Computed values

Compound  Symmetry  Case  Functional  Result  experiment
Sc2Co3Pt  R-3m  -  PBEsol  mean atomic volume 14.1 Å3/atom  -
Sc<sub>3</sub>YO<sub>6</sub>  R-3  -  PBEsol  frequency of the lowest Γ-point optical mode (negative values denote imaginary frequencies) 92.69 1/cm; average electronic part of the relative permittivity 4.556; orientationally averaged refractive index in the long-wavelength limit 2.135; linear birefringence (e-ray index minus o-ray index) 0.018  -
ScGa2AlN4  Pmm2  +3% uniaxial strain along [100], other dimensions held  SevenNet-l3i5 (machine-learned potential)  E(ε) − E(0) 9.773 meV/atom; σ (uniaxial, tension positive) 8.374 GPa  -
WRuNi2  P4/mmm  -  PBEsol  density of states N(E) averaged over approximately E<sub>F</sub> ± 0.2 eV 0.702 states/eV per atom; Voigt–Reuss–Hill shear modulus 138.3 GPa; E<sub>Hill</sub> 358.6 GPa; direction-averaged ω<sub>p</sub> 4.255 eV; basal-plane Drude plasma energy ħω_p 4.218 eV; ħω_p,c 4.329 eV  -
W2Ta2S7Se  P3m1  -  r2SCAN  density of states N(E) averaged over approximately E<sub>F</sub> ± 0.4 eV 0.326 states/eV per atom  -
TiTaCo<sub>2</sub>Si<sub>2</sub>  Amm2  -  PBEsol  frequency of the lowest Γ-point optical mode (negative values denote imaginary frequencies) 100.5 1/cm  -
ordered Sn<sub>0.5</sub>Ge<sub>0.5</sub>S<sub>0.5</sub>Se<sub>0.5</sub>  R3m  (0001)-plane biaxial strain: +4.5%  PET-OMAD-S (machine-learned potential)  mean atomic volume 23.3 Å3/atom  -
MnP-type platinum silicide  -  (100)-plane biaxial strain: +1.5%  r2SCAN  mean atomic volume 15.3 Å3/atom  unstrained PtSi (Pnma): volume 14.79 Å³/atom (diffraction)